Computed values

* PbLa₂TiO₆ (R3̄): DFT (PBE) volume 15.4 Å³/atom
* cubic perovskite PbSnO3 (Pm-3m), -2% uniaxial strain along [001]: CHGNet 0.3.0 (machine-learned potential) volume 13.9 Å³/atom [experiment: unstrained PbSnO3 (Fd-3m): volume = 15.39 Å³/atom (diffraction)]
* Ga₂CS (P3m1), +3.6% biaxial strain in the (10-10) plane: PET-MAD-S 1.6 (machine-learned potential) volume 17.0 Å³/atom
* Y₂VPO₈ (I4̄m2): r2SCAN meta-GGA volume 12.7 Å³/atom
* PbSnSe₂ (Pmm2): r2SCAN meta-GGA volume 28.8 Å³/atom
* Cd6S5Te (P3m1), -1.5% biaxial strain in the (0001) plane: DFT (PBEsol) volume 25.8 Å³/atom
* Cd5ZnS5Se (P3m1), at 1 GPa: DFT (PBE) volume 25.2 Å³/atom
* ordered W₀.₅Mo₀.₅N (P3m1), +3.6% uniaxial strain along [11-20]: DFT (PBEsol) volume 10.1 Å³/atom
* YNbO₄ (P2/c): RPBE volume 12.8 Å³/atom [experiment: YNbO4 (C2/c): volume = 12.36 Å³/atom (diffraction)]
* ordered Ti₀.₅Zr₀.₅N (P6̄m2): PET-MAD-S 1.6 (machine-learned potential) volume 10.8 Å³/atom
* TiYAl₂O₆ (P4/mmm): DFT (PBE) volume 9.9 Å³/atom
* Li2TaNbO6 (P4/m), at 5 GPa: DFT (PBE) volume 11.2 Å³/atom
* Cs2TiCl6 (Fm-3m): SevenNet-l3i5 (machine-learned potential) volume 32.9 Å³/atom [experiment: volume = 29.64 Å³/atom (diffraction)]
* InNa₃O₂ (Pmmm): MACE-MPA-0 (machine-learned potential) volume 17.8 Å³/atom
* TiCo (Pm3̄m): optB86b-vdW volume 12.9 Å³/atom
* La₃TiAl₂O₉ (Cmmm): SevenNet-0 (machine-learned potential) volume 11.5 Å³/atom
* Mn6GaBi (P-6m2), +0.8% uniaxial strain along [0001]: PET-OMat-S (machine-learned potential) volume 13.8 Å³/atom
* ordered Hf₀.₂₅Zr₀.₇₅Se₂ (P4̄3m): GFN1-xTB (tight binding) volume 23.7 Å³/atom
* CuO (P42/mmc): SevenNet-0 (machine-learned potential) volume 11.1 Å³/atom [experiment: CuO (C2/c): volume = 10.13 Å³/atom (diffraction)]
* FeCo₆Ni (Pm): DFT (PBEsol) volume 10.5 Å³/atom
* TaRuSi (Ima2): DFT (PBEsol) volume 14.4 Å³/atom
* HfSc3N4 (Pm-3m): RPBE volume 11.7 Å³/atom
* CaFCl (F4̄3m): DFT-LDA volume 18.3 Å³/atom [experiment: CaFCl (P4/nmm): volume = 17.23 Å³/atom (diffraction)]
* InBiS₂ (P6̄m2): PET-OMAD-S (machine-learned potential) volume 27.6 Å³/atom